Computed values

Calculations on a 2D sheet of HAlO2 with r2SCAN+D4 yield a calculated largest E_g near the Fermi energy of 5.085 eV and a calculated energy gap between occupied and unoccupied states of 5.085 eV.
With DFT-PBE, we obtain for KCrO2 in C2/m a calculated largest E_g near the Fermi energy of 1.596 eV and a calculated energy gap between occupied and unoccupied states of 1.596 eV.
With DFT-HSE06, we obtain for a neutral S vacancy (site 2 of 3) in Mo2S3Se in Pmn21 (24-atom cell) a calculated largest E_g near the Fermi energy of 0.554 eV and a calculated energy gap between occupied and unoccupied states of 0.554 eV. Experimentally, Mo2S3Se (alloy, P63/mmc) has an optical gap of 1.79 eV (1 layer, photoluminescence).
Calculations on BaSrTi2O6 in Cm with AM05 yield a calculated largest E_g near the Fermi energy of 2.078 eV and a calculated energy gap between occupied and unoccupied states of 2.078 eV. Measurements on Ba0.5Sr0.5TiO3 (alloy, Pm-3m) find an optical gap of 3.96 eV (film).
Calculations on a neutral F interstitial in Zr3N4 in I41/amd (28-atom cell) with DFT-PBEsol yield a calculated largest E_g near the Fermi energy of 0.740 eV and a calculated energy gap between occupied and unoccupied states of 0.000 eV. When undoped Zr3N4 (cubic Th3P4 type, I-43d) is measured, the band gap is 1.6 eV (direct; spectroscopy combined with theory, soft X-ray spectroscopy).
Calculations on Ag3Li3Cl5Br in P3m1 with PBE+D3 yield a calculated largest E_g near the Fermi energy of 1.792 eV and a calculated energy gap between occupied and unoccupied states of 1.792 eV.
With DFT-PBEsol, we obtain for Ga substituting for Si (6-fold site) in Ge3Si3N8 in R-3m (1 in 6) (remark: doubtful: the moment doesn't fit the electron count, so bands are partly filled on this k-mesh) a calculated largest E_g near the Fermi energy of 1.561 eV and a calculated energy gap between occupied and unoccupied states of 0.000 eV.
Calculations on InTe in P-6m2 with HSE06+D3(BJ) yield a calculated largest E_g near the Fermi energy of 0.780 eV and a calculated energy gap between occupied and unoccupied states of 0.780 eV. Experimentally, InTe (tetragonal TlSe-type, I4/mcm) has a band gap of 0.4 eV (77 K, scanning tunnelling spectroscopy).
With DFT-PBEsol, we obtain for a Ge-for-Ga substitution (3-fold site) in Ga3Fe in P42/mnm (4.17% Ge) (remark: doubtful: the moment doesn't fit the electron count, so bands are partly filled on this k-mesh) a calculated largest E_g near the Fermi energy of 0.256 eV and a calculated energy gap between occupied and unoccupied states of 0.000 eV.
Calculations on a neutral Ta vacancy in NbTaO5 in Cm (28-atom cell) with HSE06@PBE (remark: doubtful) yield a calculated largest E_g near the Fermi energy of 1.534 eV, a calculated energy gap between occupied and unoccupied states of 0.957 eV, a net μ_spin per cell of 1 μB and a largest local spin magnetic moment μ_spin of 0.863 μB.
Calculations on zinc blende AlAs in F-43m with HSE06@PBE yield a calculated largest E_g near the Fermi energy of 2.092 eV and a calculated energy gap between occupied and unoccupied states of 2.092 eV. When it is measured, the band gap is 2.16 eV (cubic, indirect).
Calculations on AlGaCu2Se4 in I-4 with optB88-vdW yield a calculated largest E_g near the Fermi energy of 0.634 eV and a calculated energy gap between occupied and unoccupied states of 0.634 eV. As measured, CuAl0.5Ga0.5Se2 (alloy) has a band gap of 2.21 eV (single crystal, 10 K, from A exciton series, wavelength-modulated reflectivity).
Calculations on a Ge-for-Sn substitution in Sn2HfSiO8 in C2/m (1 in 6) with HSE06@PBE yield a calculated largest E_g near the Fermi energy of 3.915 eV and a calculated energy gap between occupied and unoccupied states of 3.915 eV.
With PBE0, we obtain for Zn substituting for Hg (next to 1 Se and 3 Te) in Hg2SeTe in P3m1 (1 in 18) a calculated largest E_g near the Fermi energy of 0.927 eV and a calculated energy gap between occupied and unoccupied states of 0.927 eV.
With DFT-PBE, we obtain for GaBAs2 in P-4m2 a calculated largest E_g near the Fermi energy of 0.398 eV and a calculated energy gap between occupied and unoccupied states of 0.398 eV.
With DFT-PBEsol, we obtain for a Ga-for-Zn substitution (next to 1 S and 3 Te) in Zn4Mg2S3Te3 in Cm (1 in 12) a calculated largest E_g near the Fermi energy of 0.775 eV and a calculated energy gap between occupied and unoccupied states of 0.000 eV.
Calculations on a neutral O vacancy (next to 6 Mg) in ZnMg2O3 in P-3m1 (under +1.2% of biaxial strain in the (0001) plane ({111} on the underlying cubic axes), 24-atom cell) with HSE06@PBE yield a calculated largest E_g near the Fermi energy of 2.155 eV and a calculated energy gap between occupied and unoccupied states of 2.063 eV.
Calculations on TiZr2HfO8 in P-42m with revTPSS yield a calculated largest E_g near the Fermi energy of 3.590 eV and a calculated energy gap between occupied and unoccupied states of 3.590 eV.
Calculations on MgZn2O3 in Imm2 (under +1% of biaxial strain in the (100) plane ({110} on the underlying cubic axes)) with HSE06@PBE yield a calculated largest E_g near the Fermi energy of 3.162 eV and a calculated energy gap between occupied and unoccupied states of 3.162 eV. In experiments on MgZn2O3 (alloy, P63mc), the band gap is 3.99 eV (film, optical transmission).
With DFT-r2SCAN, we obtain for Al3In2P4As in Imm2 a calculated largest E_g near the Fermi energy of 1.770 eV and a calculated energy gap between occupied and unoccupied states of 1.770 eV.
With LAK, we obtain for a neutral Na interstitial in Na3AlP2 in C2/c (24-atom cell) a calculated largest E_g near the Fermi energy of 2.196 eV and a calculated energy gap between occupied and unoccupied states of 0.000 eV.
Calculations on a B-for-C substitution in CdCaC2O6 in R-3 (1 in 8) with DFT-PBEsol yield a calculated largest E_g near the Fermi energy of 3.434 eV and a calculated energy gap between occupied and unoccupied states of 0.000 eV.
With DFT-r2SCAN, we obtain for O3-RhNaO2 (under -3% of biaxial strain in the (0001) plane) a calculated largest E_g near the Fermi energy of 1.839 eV and a calculated energy gap between occupied and unoccupied states of 1.839 eV. Experimentally, unstrained RhNaO2 (R-3m) has a band gap of 1.8 eV (298 K, UV-vis diffuse reflectance).
Calculations on a neutral S vacancy in Zn2SSe in R3m (28-atom cell) with PBE0@PBE yield a calculated largest E_g near the Fermi energy of 3.290 eV and a calculated energy gap between occupied and unoccupied states of 3.290 eV.